Calculated properties

YCI (C2/m) by r2SCAN+D3(BJ) -> lattice parameter a 7.239 Å, length of lattice vector b 3.885 Å, lattice parameter c 10.49 Å, ρ 5.139 g cm⁻³, mean nearest-neighbour distance 2.249 Å, β (conventional cell) 93.81 deg; vs experiment: a = 7.217, b = 3.881, c = 10.435 Å (layered monoclinic C2/m, 300 K, x-ray powder diffraction, on the paper's own axes)
CoNiSi4 (Pmmn), Sb substituting for Si (10-fold site), 1 in 16 by PBEsol (remark: doubtful) -> substitution energy 1.84 eV
Ge15Si (Pm), neutral Si-on-Ge antisite (site 8 of 15), 32-atom cell, Si-rich by MACE-MPA-0 (machine-learned potential) -> E_f 0.05 eV
Y2InGaAl2N6 (P1) by r²SCAN -> calculated electronic band gap 2.81 eV
ordered W0.25Mo0.75N (P-3m1), neutral N self-interstitial, 32-atom host supercell, chemical potentials taken from the elemental phases by PBE -> E_f 3.03 eV
ordered Hf0.5Ti0.5SiO4 (Cmmm), neutral O self-interstitial, 24-atom host supercell, chemical potentials taken from the elemental phases by SevenNet-l3i5 (machine-learned potential) -> E_f 1.60 eV
Bi2SSeTe (R3m) by PBE+D3(BJ) (remark: without LO-TO splitting) -> top zone-centre optical mode 205 cm^-1
InN, (110) film, about 8 Å thick, with Sc for the outermost In by PBEsol (remark: doubtful: the gap is so narrow that the bands may be crossed or inverted) -> calculated lowest direct bandgap 0.053 eV